First-principles data

ZrGa₃ [I4/mmm, no. 139] (lattice fixed to that of TiGa₃) was studied in GGA-PBEsol, where its resistivity from phonons at 300 K (in the basal plane) equals 9.737 μΩ cm, its resistivity from phonons at 300 K (along c) equals 9.974 μΩ cm, its electron-phonon coupling constant λ equals 0.231 and its electrons' mean free path at 300 K equals 15.57 nm.

β-cristobalite silica [I4̄2d, no. 122] was studied in PET-OMAD-S (machine-learned potential) (remark: without LO-TO splitting), where its top optical phonon equals 1091 cm⁻¹. In the lab, SiO2 (rutile (stishovite), P42/mnm) shows a highest zone-centre phonon of 967 cm⁻¹ (Raman scattering).